At the RS-DDH level, alpha-Ga2O3 (R-3c) (+4.5% uniaxial strain along [1-100], other dimensions held) shows a theoretical band-gap energy of 4.68 eV. In experiments on unstrained Ga2O3 (α, corundum, R-3c), the band gap is 5.1 eV.

According to DFT (PBEsol), InAlPSb (Pmm2) ((001) biaxial strain, ε = -2%) has an average volume per atom of 26.3 Å³/atom.

According to hybrid DFT (HSE06), D019 MoIr₃ has an average volume per atom of 14.1 Å³/atom. In the lab, it shows a volume of 14.29 Å³/atom (diffraction).

According to PET-OMat-S (machine-learned potential), Fe₄Al₃Ge (P4/mmm) (remark: without LO-TO splitting) has a maximum zone-center phonon frequency (no LO-TO splitting) of 337 cm-1.